Calculated properties

Within r2SCAN, LaZr2Ir2 (I4/mmm) is found to have an electron-phonon resistivity at 300 K of 36.7 μΩ cm. YAlGe (P-62m) was studied in PBEsol (remark: doubtful), where its electron-phonon resistivity at 300 K equals 103.3 μΩ cm. Within r2SCAN, ScTi2Ga4 (I4/mmm) is found to have an electron-phonon resistivity at 300 K of 33.2 μΩ cm. BaInGa2Ge (Imm2) was studied in PBEsol, where its electron-phonon resistivity at 300 K equals 26.0 μΩ cm. Experimentally, unstrained LuH2 (cubic fluorite, Fm-3m) has a resistivity of 9.3 μΩ cm (295 K, four-probe resistivity). fluorite-type LuH2 (Fm-3m) (+3% shear strain between [001] and [110]) was studied in PBEsol, where its electron-phonon resistivity at 300 K equals 11.6 μΩ cm. HfCuNi (I4mm) (in the unit cell of HfPdNi) was studied in PBEsol, where its electron-phonon resistivity at 300 K equals 18.5 μΩ cm. Within PBEsol, YScZr (P3m1) is found to have an electron-phonon resistivity at 300 K of 83.5 μΩ cm. TiMoAu (P4/nmm) (in the unit cell of TiNbAu) was studied in r2SCAN, where its electron-phonon resistivity at 300 K equals 23.6 μΩ cm. Mg5Ag (R32) was studied in r2SCAN, where its electron-phonon resistivity at 300 K equals 5.5 μΩ cm. HfSe (P63/mmc) was studied in PBEsol, where its electron-phonon resistivity at 300 K equals 24.2 μΩ cm. Zr3Zn (Pm-3n) was studied in r2SCAN, where its electron-phonon resistivity at 300 K equals 44.9 μΩ cm. As measured, unstrained NiSi2 (Fm-3m) has a resistivity of 50 μΩ cm (295 K). nickel disilicide (Fm-3m) (under uniaxial strain of +1% in the [110] direction) was studied in PBEsol, where its electron-phonon resistivity at 300 K equals 10.9 μΩ cm. Sr2AuAl (R3m) was studied in PBEsol, where its electron-phonon resistivity at 300 K equals 38.8 μΩ cm. VAlB (Cmcm) was studied in r2SCAN, where its electron-phonon resistivity at 300 K equals 20.9 μΩ cm. TaRh4Al5 (P4/mmm) (in the unit cell of TaNi4Al5) was studied in r2SCAN, where its electron-phonon resistivity at 300 K equals 9.4 μΩ cm. ZrMoW4 (F-43m) was studied in PBEsol (remark: doubtful), where its electron-phonon resistivity at 300 K equals 113.7 μΩ cm.